{"formula": "YCuS2", "sg": "C2/m", "observed": "YCuS2 (Pnma): volume = 21.06 Å³/atom (diffraction)", "xc": "DFT-HSE06", "volume [Å^3/atom]": 20.8}
{"formula": "K₂PdF₃Cl", "sg": "Amm2, no. 38", "xc": "DFT-HSE06", "volume [Å^3/atom]": 20.7}